According to PBE+D3(BJ), TiCl₄ (titanium tetrachloride) [P2/c] has a volume of 25 Å³ per atom. When TiCl4 (P21/c) is measured, the volume is 29.62 Å³/atom (150 K, diffraction).

At the DFT (r2SCAN) level, CGe₅Si₄Sn₂ [Cm] (4 GPa) shows a volume of 20 Å³ per atom.

According to HSE06@PBE, cubic aluminum antimonide (-1.2% equibiaxial strain in (111)) has a calculated smallest direct gap of 2.265 eV. In the lab, unstrained AlSb (F-43m) shows a smallest direct gap of 2.2 eV.

According to hybrid DFT (HSE06), GaAlPSb [Pmm2] (remark: doubtful: the step to a band edge, which was taken from another method's bands, may not hold here) has a calculated band gap of 0.9 eV.